DFT results

| formula | space group | case | theory | result | experiment |
|---|---|---|---|---|---|
| KBBF (potassium fluoroboratoberyllate) | - | - | PBEsol, harmonic | softest optical mode frequency at q = 0 in GGA-PBEsol (negative if unstable) 77 cm⁻¹; PBEsol maximum zone-center phonon frequency without the nonanalytic term 1301 cm⁻¹; PBEsol-calculated frequency of the lowest-lying cell-doubling phonon (negative for an unstable mode) 49 cm⁻¹; GGA-PBEsol frequency of the leading phonon instability (negative, 0 if absent) 0 cm⁻¹; highest phonon frequency calculated with PBEsol 1406 cm⁻¹; centroid of the PBEsol phonon density of states 514 cm⁻¹ | - |
| PtPbF6 | R-3 | - | DD-r2SCANH with spin-orbit coupling | calculated band gap 5.3 eV | - |
| Bi2RhAc2 | Pn-3m | - | the learned potential PET-MAD, at its own relaxed structure and not DFT's | V0 (MLIP-relaxed structure) 34.36 Å³ per atom; ML-potential energy of formation for structures optimised with the same potential -0.902 eV atom⁻¹; formation energy with respect to competing phases, with relaxations and energies from the same ML interatomic potential 85 meV/atom | - |
| CaSiB2O6 | P1 | - | DFT-r2SCAN | formation enthalpy -2.9 eV atom⁻¹ | - |
| AgCePO | R-3m | - | r2SCAN+rVV10 | mean atomic volume 18 Å³ per atom | - |
| CoBr2 (cobaltous bromide) | Pnnm | - | r2SCAN+U+rVV10 | total magnetic moment per atom 0.0 μ_B/atom | - |
| PbNi3O6 | P-31m | - | r2SCAN+U | crystallographic density Dx 6.70 g/cm^3 | - |
| Co8N | Fm-3m | - | DFT-r2SCAN | total magnetic moment per atom 1.5 μ_B/atom | - |
| LiK2P | P6_3/mmc | - | r2SCAN+rVV10 | crystallographic density Dx 1.79 g/cm^3; energy relative to competing phases 46 meV/atom; cohesive energy 2.22 eV atom⁻¹ | - |
| tetragonal lanthanum orthovanadate | I4_1/amd | - | DFT-r2SCAN | crystallographic density Dx 4.62 g/cm^3; energy relative to competing phases -172 meV/atom; cohesive energy 6.61 eV atom⁻¹ | - |
| LiNa2PO4 | Pc | - | DFT-r2SCAN | total magnetic moment per atom 0.0 μ_B/atom | - |
| brucite-type manganese dihydroxide | - | - | r2SCAN+rVV10 | exfoliation energy (E_exf) 37.7 meV Å⁻² | - |
| CuFeO2 (copper(I) ferrite) | Pna2_1 | - | DFT-r2SCAN | formation enthalpy -1.1 eV atom⁻¹ | CuFeO2 (hexagonal): formation enthalpy = -513 kJ/mol, or -1.329 eV/atom (298 K) |
| LiVO(PO4) | Cmme | - | DFT-r2SCAN | formation enthalpy -2.5 eV atom⁻¹ | - |
| LaCuS2 | P21/c | - | r2SCANh | calculated lowest direct bandgap 2.20 eV; crystallographic density Dx 5.33 g/cm^3; energy relative to competing phases -44 meV/atom | density = 5.3 g/cm³ (monoclinic, single crystal, X-ray density) |
| CsSrCl3 (cesium strontium chloride) | Cmcm | - | r2SCAN+rVV10 | cesium p-band centre (occupied states only) -5.66 eV; energy of the Cl p band bottom relative to the Cs p band top 4.09 eV | - |
| Cs2CdBr4 | I4/mmm | - | DFT-r2SCAN | mean atomic volume 39 Å³ per atom | Cs2CdBr4 (Pnma): volume = 40.60 Å³/atom (diffraction) |
| SnTi3 | Pm-3n | nonmagnetic calculation | DFT-r2SCAN | crystallographic density Dx 6.10 g/cm^3; cohesive energy 4.64 eV atom⁻¹; D(EF) 1.684 per eV per atom | SnTi3 (P63/mmc): density = 6 g/cm³ |
| TaCuRb2S4 | Fddd | - | r2SCAN+rVV10 | reaction energy for loss of solid sulfur 1.26 eV per S atom; first-step mass loss due to S release 5.1 % | - |
| Be2EuGe2 | P4/nmm | - | DFT-r2SCAN | shear modulus G 59.2 GPa; Young's modulus E 143 GPa | - |
| FeSi4P4 | P1 | - | DFT-HSE06 | calculated band gap 1.9 eV | band gap = 1.18 eV (powder, diffuse reflectance) |
| Be4B | P4/nmm | - | DFT-PBE | total magnetic moment per atom 0.0 μ_B/atom | - |
| PtCdF6 | R-3 | - | DFT-r2SCAN | formation enthalpy -1.9 eV atom⁻¹ | - |
| BaH2 | Pnma | - | DFT-r2SCAN | crystallographic density Dx 4.17 g/cm^3; energy relative to competing phases -225 meV/atom; cohesive energy 2.87 eV atom⁻¹ | density = 4.16 g/cm³ (orthorhombic, 298 K) |